{"compound": "Au1 Fr1 K1 Na1 Te2", "space_group": "P3m1", "method": "DFT-PBEsol", "volume per atom [Å^3/atom]": 35.1}
{"compound": "Ba4 Ni1 P1", "space_group": "P2/m", "method": "DFT (LDA)", "volume per atom [Å^3/atom]": 39.5}
{"compound": "C1 Cl3 F3 Si1", "space_group": "C2/m", "system": "P = 3 GPa", "method": "SevenNet-l3i5+D3(BJ) (machine-learned potential)", "volume per atom [Å^3/atom]": 17.4, "expt.": "C1 Cl3 F3 Si1 (C2/m) at ambient pressure: volume = 21.24 Å³/atom (diffraction)"}
{"compound": "Pb6H18F2N2Pd", "space_group": "C2/m", "method": "r2SCAN+rVV10", "volume per atom [Å^3/atom]": 15.2}
{"compound": "Ge1 Rh4 Sc2 Sn1", "space_group": "P4/nmm", "method": "PET-OMat-S (machine-learned potential)", "volume per atom [Å^3/atom]": 16.0}
{"compound": "rocksalt strontium monoxide", "system": "+3% (110) biaxial strain", "method": "rigid-ion Morse (force field)", "volume per atom [Å^3/atom]": 17.7, "expt.": "unstrained SrO (Fm-3m): volume = 17.01 Å³/atom (diffraction)"}
{"compound": "pyrochlore calcium pyrotantalate", "system": "-1% (001) biaxial strain", "method": "DFT-r2SCAN", "volume per atom [Å^3/atom]": 12.8, "expt.": "unstrained Ca2Ta2O7 (Fd-3m): volume = 12.67 Å³/atom (diffraction)"}
{"compound": "CsAuSe2", "space_group": "P4/mbm", "system": "at 1.5 GPa", "method": "DFT-PBEsol", "volume per atom [Å^3/atom]": 29.6}
{"compound": "Cd2Ga2O5", "space_group": "R3m", "method": "DFT-PBEsol", "volume per atom [Å^3/atom]": 12.6}
{"compound": "C6 Ti2 V3 W1", "space_group": "C2/m", "method": "DFT-PBEsol", "volume per atom [Å^3/atom]": 9.3}
{"compound": "Ba4 S1 Te3", "space_group": "Pm-3m", "method": "SCAN", "volume per atom [Å^3/atom]": 41.4}
{"compound": "Mg3 Pb4 S7", "space_group": "R-3m", "system": "P = 3 GPa", "method": "DFT-r2SCAN", "volume per atom [Å^3/atom]": 21.7}
{"compound": "Cu2MnSnS4 (copper manganese tin sulfide)", "space_group": "Aem2", "method": "DFT-r2SCAN", "volume per atom [Å^3/atom]": 20.5}
{"compound": "Fe1 Ir1 Pt6", "space_group": "I4/mmm", "system": "-1% (001) biaxial strain", "method": "DFT-r2SCAN", "volume per atom [Å^3/atom]": 14.7}
{"compound": "Co5 Zr1", "space_group": "F-43m", "method": "PET-OMat-S (machine-learned potential)", "volume per atom [Å^3/atom]": 12.7}
{"compound": "B3 In2 N5", "space_group": "I-4m2", "system": "P = 4 GPa", "method": "DFT-r2SCAN", "volume per atom [Å^3/atom]": 9.0}
{"compound": "Al4 Co4 Nb1 Ta1 Ti2", "space_group": "Cm", "system": "+1.5% (001) biaxial strain", "method": "DFT-PBEsol", "volume per atom [Å^3/atom]": 13.8}
{"compound": "Ag2 In1 Sn1", "space_group": "P21/m", "method": "DFT-HSE06", "remark": "doubtful: it relaxed to a cell whose proportions differ from the given one's by over 8%", "volume per atom [Å^3/atom]": 21.7}
{"compound": "manganese aluminium boride MAB phase", "space_group": "Cmmm", "method": "HISS", "remark": "doubtful", "volume per atom [Å^3/atom]": 8.9, "expt.": "volume = 9.35 Å³/atom (diffraction)"}
{"compound": "Ge1 Si1 Y1", "space_group": "Cmcm", "method": "MACE-MPA-0 (machine-learned potential)", "volume per atom [Å^3/atom]": 20.9}
{"compound": "As1 Ga1 S4", "space_group": "I-4", "method": "DFT-HSE06", "volume per atom [Å^3/atom]": 24.8}
{"compound": "TiSnPtSe6", "space_group": "R3", "system": "at 1 GPa", "method": "rev-vdW-DF2", "volume per atom [Å^3/atom]": 22.7}
{"compound": "Pb3SeTe2", "space_group": "I4/mmm", "system": "at 3 GPa", "method": "DFT-PBEsol", "volume per atom [Å^3/atom]": 30.1}
{"compound": "Mo1 Nb2 O6", "space_group": "P-31c", "method": "DFT-PBEsol", "volume per atom [Å^3/atom]": 11.2}